Ga$_{7}$P$_{2}$Bi$_{3}$Sb$_{2}$ (R3m, no. 160)
functional: PET-MAD-S 1.6 (machine-learned potential)
remark: without LO-TO splitting
top zone-centre optical mode: 352 cm-1

PtPdCd (C2/m, no. 12), with the lattice vectors of PtPdIn
functional: PET-OMat-S (machine-learned potential)
remark: without LO-TO splitting
top zone-centre optical mode: 177 cm-1

PtSnS2Se (C2/m)
functional: rVV10
remark: without LO-TO splitting
top zone-centre optical mode: 346 cm-1

Ti$_{3}$Mo$_{2}$Cu (P4/mmm, no. 123)
functional: PET-OMat-S (machine-learned potential)
remark: without LO-TO splitting
top zone-centre optical mode: 282 cm-1

GdIr$_{3}$Pt$_{2}$ (P6/mmm, no. 191)
functional: HSE06
remark: without LO-TO splitting
top zone-centre optical mode: 227 cm-1

BaGeF$_{6}$ (R-3, no. 148)
functional: optPBE-vdW
remark: without LO-TO splitting
top zone-centre optical mode: 575 cm-1

WTiS2Se2 (P-6m2)
functional: rVV10
remark: without LO-TO splitting
top zone-centre optical mode: 391 cm-1

MgHfPdIn (F-43m, no. 216)
functional: PET-MAD-S 1.6 (machine-learned potential)
remark: without LO-TO splitting
top zone-centre optical mode: 260 cm-1

stannite SnHgCu<sub>2</sub>Te<sub>4</sub>, +1.5% shear strain between [110] and [001]
functional: r²SCAN
remark: without LO-TO splitting
top zone-centre optical mode: 187 cm-1

RhNiCuAl$_{3}$ (P4mm, no. 99)
functional: PBEsol
remark: without LO-TO splitting
top zone-centre optical mode: 379 cm-1

NaSrAs (F-43m, no. 216)
functional: PBEsol
remark: without LO-TO splitting
top zone-centre optical mode: 161 cm-1

In2GaAlSb3As (P1), +2% biaxial strain in the (001) plane
functional: PBEsol
remark: without LO-TO splitting
top zone-centre optical mode: 315 cm-1

CsRbLi$_{2}$I$_{4}$ (Imm2, no. 44), +2% (100) biaxial strain
functional: PBEsol
remark: without LO-TO splitting
top zone-centre optical mode: 322 cm-1

AgTlGeF$_{6}$ (P312, no. 149), under biaxial strain of -4.5% in the (0001) plane, other dimensions fixed
functional: PBEsol
remark: without LO-TO splitting
top zone-centre optical mode: 584 cm-1

Al$_{3}$BAs$_{3}$Sb (P3m1, no. 156), with the lattice vectors of Al$_{3}$BP$_{3}$Sb
functional: r²SCAN
remark: without LO-TO splitting
top zone-centre optical mode: 586 cm-1

Co$_{6}$ZnGaSn$_{4}$ (P6/mmm, no. 191)
functional: PBEsol
remark: without LO-TO splitting
top zone-centre optical mode: 305 cm-1

Mo4S3SeTe4 (P3m1)
functional: rVV10
remark: without LO-TO splitting
top zone-centre optical mode: 345 cm-1

α-V2O5 (Pmmn), +1.5% uniaxial strain along [010]
functional: r²SCAN
remark: without LO-TO splitting
top zone-centre optical mode: 1046 cm-1
experiment: unstrained V2O5 (layered V2O5 (PDF 41-1426), Pmmn): highest zone-centre phonon = 996 cm⁻¹ (powder, operando Raman spectroscopy)

Ca$_{3}$SiO (Imma, no. 74)
functional: PET-MAD-S 1.6 (machine-learned potential)
remark: without LO-TO splitting
top zone-centre optical mode: 397 cm-1

YZrAs2 (R-3m)
functional: PET-OMAD-S (machine-learned potential)
remark: without LO-TO splitting
top zone-centre optical mode: 234 cm-1

BaSr$_{2}$CaSe$_{4}$ (P2/m, no. 10), -2% [100] uniaxial strain
functional: PBEsol
remark: without LO-TO splitting
top zone-centre optical mode: 188 cm-1

La$_{2}$CCl$_{2}$ (P-3m1, no. 164), with the lattice vectors of Gd$_{2}$CCl$_{2}$
functional: rVV10
remark: without LO-TO splitting
top zone-centre optical mode: 484 cm-1

BaScAgS$_{2}$Se (Cmcm, no. 63)
functional: rev-vdW-DF2
remark: without LO-TO splitting
top zone-centre optical mode: 300 cm-1

Cu$_{2}$InScO$_{4}$ (C2/m, no. 12)
functional: PBEsol
remark: without LO-TO splitting
top zone-centre optical mode: 675 cm-1

SnGeSeTe (R3m, no. 160), external pressure of 0.5 GPa
functional: r²SCAN
remark: without LO-TO splitting
top zone-centre optical mode: 178 cm-1

Mg$_{2}$CdZn$_{2}$Se$_{5}$ (R3m, no. 160), with the lattice vectors of Mg$_{2}$CdZn$_{2}$S$_{5}$
functional: HSE06
remark: without LO-TO splitting
top zone-centre optical mode: 387 cm-1

B2 MnPd, +2% (110) biaxial strain
functional: PBEsol
remark: not the ground state; without LO-TO splitting
top zone-centre optical mode: 214 cm-1

L12 PtNi$_{3}$ (Pm-3m, no. 221), +1.5% (001) biaxial strain
functional: r²SCAN
remark: without LO-TO splitting
top zone-centre optical mode: 249 cm-1

Fe$_{2}$Pd$_{4}$CuPt (Cmmm, no. 65)
functional: MACE-MPA-0 (machine-learned potential)
remark: without LO-TO splitting
top zone-centre optical mode: 231 cm-1

Li$_{2}$NbSbO$_{6}$ (R-3, no. 148)
functional: PBEsol
remark: without LO-TO splitting
top zone-centre optical mode: 823 cm-1

KRbMg$_{3}$GeP$_{4}$ (P2, no. 3), -1.2% [001] uniaxial strain
functional: r²SCAN
remark: without LO-TO splitting
top zone-centre optical mode: 382 cm-1

InTaO$_{4}$ (Cmmm, no. 65)
functional: SG4
remark: without LO-TO splitting
top zone-centre optical mode: 794 cm-1
experiment: InTaO4 (P2/c): highest zone-centre phonon = 829 cm⁻¹ (powder, Raman scattering)